ThNa2As2 (P-3m1) by DFT-HSE06 => calculated Eg (direct) 2.091 eV
KTlO (R-3m) by DD-RSH-CAM => calculated Eg (direct) 2.918 eV
ZnNi3CuHf (R3m) by DFT-PBEsol (remark: without LO-TO splitting) => highest phonon wavenumber at q = 0 (without LO–TO splitting) 395 cm-1
Zn2Li2AsP (Cm) by DFT-HSE06 => average distance from As to its 7 nearest neighbors 2.571 Å, average distance from P to its 7 nearest neighbors 2.509 Å
AgInTe2 (P-4m2) by DFT-r2SCAN => formation energy -0.37 eV atom⁻¹ [measured: AgInTe2 (I-42d): formation enthalpy -123 kJ/mol]
wolframite-type MoNiO4, -3% equibiaxial strain in (001), other strain components zero by DFT-r2SCAN (remark: not the ground state) => net spin moment 0.33 μ_B/atom
TeO2 (Fdd2), +1.5% shear deformation between [100] and [010] by DFT-HSE06 => calculated Eg (direct) 5.249 eV, total energy per atom referenced to zero strain 1.265 meV/atom, τ 1.630 GPa [measured: unstrained TeO2 (alpha-TeO2 (paratellurite), P41212): smallest direct gap 3.79 eV (powder, diffuse reflectance spectroscopy)]
AlKSbH (R3m), +1% biaxial strain parallel to (0001) by WC => calculated Eg (direct) 1.808 eV